Q: What does rVV10 give for β-InSe (space group P63/mmc) (+1% uniaxial strain along [11-20], other dimensions held) (remark: without LO-TO splitting)?
A: The top optical phonon is 209 cm⁻¹.
In experiments on unstrained InSe (P63/mmc), the highest zone-centre phonon is 227 cm⁻¹ (micro-Raman at room temperature).